Computed values

[MACE-MPA-0 (machine-learned potential)] NbRu2Al (space group P4/mmm, no. 123) (remark: without LO-TO splitting): top zone-centre optical mode = 350 cm-1
[PET-OMat-S (machine-learned potential)] Ti2CrN3 (space group Immm) (remark: without LO-TO splitting): top zone-centre optical mode = 579 cm-1
[HSE03] ordered Ga0.25Al0.75N (space group P3m1, no. 156): computed widest DOS gap near the Fermi level E_F = 4.465 eV, computed E_LUMO − E_HOMO = 4.465 eV; vs measured: Ga0.25Al0.75N (alloy, wurtzite, P63mc): band gap 5.25 eV (film, 300 K, deep-UV photoluminescence)
[PBE+D3] Al7Ga2P3As6 (space group Cm, no. 8) (remark: doubtful: it includes the strain energy of another functional's geometry): E_mix (ref. Ga3PAs2 and Al3PAs2, both P3m1) = 3.863 meV per atom
[GGA-PBEsol] MnP-type NiSi(0 0 1) surface, 8.3 Å film: WF = 4.5 eV; vs measured: NiSi (Pnma): work function 4.82 eV
[GGA-PBEsol] BaCd2Sb2 (space group P-3m1), (10-11) surface, 3.7 Å film: CBM depth below vacuum = 3.3 eV
[optB88-vdW] TaSiC2 (space group R3m), (11-20) surface, 6.4 Å film (remark: doubtful: it includes the strain energy of another functional's geometry): specific surface energy = 2.0 J/m2
[r²SCAN] Ru2Pt2NiAl5(1 1 0) surface (space group P4mm, no. 99), 6.5 Å film: WF = 4.8 eV
[HSE06@PBE] 2H-SiC (space group P63mc, no. 186), substitutional Ge on the C site (Ge_C), 1 in 18: computed widest DOS gap near the Fermi level E_F = 2.522 eV, computed E_LUMO − E_HOMO = 2.522 eV; vs measured: undoped SiC (2H, P63mc): band gap 3.2 eV
[DFT-LDA] CdI2 (space group R3m, no. 160), nanosheet, 1 layer (remark: doubtful: it includes the strain energy of another functional's geometry): formation enthalpy = -0.8 eV atom⁻¹
[rev-vdW-DF2] NbBiCl (space group P3m1): volume per atom = 24 Å^3/atom
[GGA-PBE] LiFeAs(1 0 0) surface (space group P4/nmm, no. 129), 5.7 Å film: specific surface energy = 1.1 J/m2
[r²SCAN] BaSi (space group Cmcm): unit-cell parameter a = 5.067 angstrom, b = 12.03 angstrom, c-axis length = 4.149 angstrom, crystallographic density D_x = 4.345 g cm⁻³, mean NN distance = 2.956 angstrom, shortest interatomic distance d_min = 2.495 angstrom; vs measured: a = 5.028, b = 11.929, c = 4.131 Å (diffraction, on the paper's own axes), density 4.433 g/cm³ (X-ray)
[rVV10] SnBiSbTe4 (space group R-3m, no. 166), nanosheet, 1 layer (remark: doubtful): CBM depth below vacuum = 4.5 eV
[GGA-PBE] GeO2, film with its surfaces parallel to the (001) planes, about 7 Å thick, with Hf for the outermost Ge: valence band maximum below the vacuum level = 3.8 eV
[GGA-PBE] CsPbBr3(1 0 0) surface (space group I4/mcm, no. 140), 8.3 Å film: specific surface energy = 0.1 J/m2
[vdW-DF-cx] InScAl2O6(0 0 1) surface (space group P21/c, no. 14), 7.7 Å film: CBM depth below vacuum = 4.8 eV
[rev-vdW-DF2] ordered GaSe0.5S0.5 (space group C2/m, no. 12): harmonic average of the effective mass of holes over crystal directions = 0.274 mₑ
[GLLB-SC] MgCd3Hg2Zn2Te8 (space group C2): harmonic average of the effective mass of holes over crystal directions = 0.175 mₑ
[DFT-LDA] CdTe, neutral missing Te atom (V_Te), 32-atom cell, Cd-rich: E_form = 2.2 eV
[GGA-PBEsol] ordered Ge1.5Si1.5N4 (space group Pm, no. 6): formation enthalpy = -0.7 eV atom⁻¹
[AM05] CrMo (space group Pm-3m) (remark: doubtful): D(E) averaged from about 0.4 eV below to about 0.4 eV above E_F = 0.711 states/eV per atom, direction-averaged Drude plasma frequency = 6.025 eV, directionally averaged resistivity–mean free path product = 6.420 10⁻¹⁶ Ω m²
[HSEsol] ordered InAlSe1.5Te1.5, neutral Te-on-In antisite defect (Te_In) (5-fold site) in a sheet, 20-atom cell (remark: doubtful): WF = 5.2 eV
[PET-OMat-S+D3(BJ) (machine-learned potential)] WSSe (space group R3m), sheet, 4 layers: energy of cleavage = 0.5 J/m2
[GGA-PBEsol] orthorhombic W2C, neutral interstitial C (C_i), 24-atom cell: D(E) averaged from about 0.4 eV below to about 0.4 eV above E_F = 0.490 states/eV per atom
[TPSS] BaAsBr(0 1 0) surface (space group Cc, no. 9), 9.8 Å film (remark: doubtful: the cells may differ in a second way, such as a distortion that only some of them made, so their differences needn't come from the stated change): CBM depth below vacuum = 3.1 eV
[r2SCAN+rVV10] WCoCuAl (space group P4mm), (110) surface, 3.9 Å film: D(E) averaged from about 0.2 eV below to about 0.2 eV above E_F = 0.642 states/eV per atom, spin polarization P close to the Fermi level = -27.93 %, largest single-site spin moment (m_max) = 1.386 μB
[RPBE] MgWO4(1 1 0) surface (space group I41/amd, no. 141), 9.5 Å film (remark: doubtful: it includes the strain energy of another functional's geometry): specific surface energy = 0.3 J/m2
[mBJ] BaSrZrSnO6 (space group I-4, no. 82): m_e* = 0.53 mₑ
[GGA-PBEsol] ordered Hf0.5Zr0.5Se2(1 0 0) surface (space group I-4m2, no. 119), 10.5 Å film: specific surface energy = 0.3 J/m2
[GGA-PBEsol] Co2NiSi6(1 0 0) surface (space group I4/mmm, no. 139), 5.7 Å film: D(E) averaged from about 0.2 eV below to about 0.2 eV above E_F = 0.525 states/eV per atom
[DFT-LDA] BiSbSeTe2 (space group R3m, no. 160), nanosheet, 3 layers (remark: doubtful): valence band maximum below the vacuum level = 4.7 eV